First-principles data

MnBC in P-6m2 was studied in LAK, where its computed band gap equals 0.00 eV.
Within MS2, Pb2ZnS2Se in I-4m2 (on the lattice of Cd2ZnS2Se) is found to have a computed band gap of 0.00 eV.
InCrO3 in Pna2_1 was studied in HSE03, where its computed band gap equals 2.67 eV.
Within r2SCAN, Si3As3N in P6_3/m (+1.5% isotropic strain within the (0001) plane) is found to have a computed band gap of 0.45 eV.
When unstrained CsCl (Pm-3m) is measured, the band gap is 8.3 eV. alpha-CsCl in Pm-3m (+1.5% biaxial strain in the (111) plane) was studied in PBEsol, where its computed band gap equals 5.11 eV.
Within r2SCAN, ScGe2GaTe5 in P3m1 is found to have a computed band gap of 0.00 eV.
In4P2AsSb in Cm was studied in r²SCANh (remark: doubtful: the step to a band edge, which was taken from another method's bands, may not hold here), where its computed band gap equals 0.00 eV.
Within WC, HgZn3S4 in P3m1 (strained +1.12% in shear between [1-100] and [11-20]) is found to have a computed band gap of 0.79 eV.
Co2Ir in I4/mmm (at 2.5 GPa) was studied in PW91, where its computed band gap equals 0.00 eV.
When BaZr0.5Sn0.5O3 (alloy, Pm-3m) is measured, the band gap is 4.2 eV (UV-vis diffuse reflectance at room temperature). Ba2ZrSnO6 in Fm-3m was studied in LDA, where its computed band gap equals 4.43 eV.
B1 MgS (-1.5% isotropic strain within the (001) plane) was studied in HSE06@PBE, where its computed band gap equals 3.78 eV.
Within HSE06@PBE, Ge2OS in P-4m2 (remark: doubtful: the step to a band edge, which was taken from another method's bands, may not hold here) is found to have a computed band gap of 0.73 eV.